DFT results

| compound | space group | method | remark | mean atomic volume [Å^3/atom] | lab value |
|---|---|---|---|---|---|
| Co1 Rh5 W6 | P1 | DFT-PBEsol | - | 14.2 | - |
| Ge1 Mn3 | Fm-3m | DFT-HSE06 | doubtful | 16.1 | - |
| I1 P1 Sr1 Zr1 | R3m | PET-MAD-S 1.6 (machine-learned potential) | - | 27.3 | - |
| BaCaBiBr | R-3m | r2SCAN+rVV10 | - | 39.1 | - |
| Pb6 S1 Se5 | C2/m | MACE-MPA-0 (machine-learned potential) | - | 29.7 | - |
| magnesium iodide | P3m1 | HSE06+D3 | - | 35.3 | MgI2 (P-3m1): volume 34.18 Å³/atom (150 K, diffraction) |
| B1 Te4 Zr4 | C2/m | PET-OMAD-S (machine-learned potential) | - | 23.3 | - |
| Fe1 S1 Se1 | P2_1/c | DFT-r2SCAN | - | 14.9 | - |
| Bi1 Sb3 Y4 Zr4 | Amm2 | DFT-PBEsol | - | 24.7 | - |
| Ba1 Bi1 Cl6 Li1 | P312 | SevenNet-l3i5 (machine-learned potential) | - | 30.9 | - |
| Mo3 Ti1 | Cmmm | DFT-r2SCAN | - | 15.7 | - |
| Ca10 N4 S3 Se1 | P1 | DFT-PBEsol | - | 20.4 | - |